DFT results

In2TlAl2Sb5 in Imm2 / r²SCAN50 / theoretical band gap Eg 2.23 eV
Mg2InSbO6 in R3 / DSH / theoretical band gap Eg 5.51 eV
B-V2O5, shear strain of +1.5% between the [001] and [010] directions / N12 / theoretical band gap Eg 1.27 eV [experimental value: unstrained V2O5 (layered bulk V2O5, Pmmn): optical gap 2.35 eV (optical measurement from earlier literature)]
Ge4 Pb1 Sn1 in Imm2, P = 3 GPa / HSE06 / theoretical band gap Eg 0.00 eV